D022 TiAl3, +2% [110] uniaxial strain, lateral dimensions fixed | PBEsol | electron-phonon coupling constant λ: 0.172 | electronic mean free path ℓ at 300 K: 13.87 nm
rock-salt NbC (Fm-3m), at 10 GPa | PBEsol | electron-phonon coupling constant λ: 0.735 | electronic mean free path ℓ at 300 K: 4.750 nm [lab value: NbC (rocksalt, Fm-3m) at ambient pressure: electron–phonon coupling constant = 0.848 (single crystal, by McMillan's formula, resistivity and susceptibility with McMillan equation)]
antiperovskite Ni3InN | PBEsol | electron-phonon coupling constant λ: 0.323 | electronic mean free path ℓ at 300 K: 8.658 nm
B1 ScAs, at 4 GPa | PBEsol | electron-phonon coupling constant λ: 0.115 | electronic mean free path ℓ at 300 K: 29.78 nm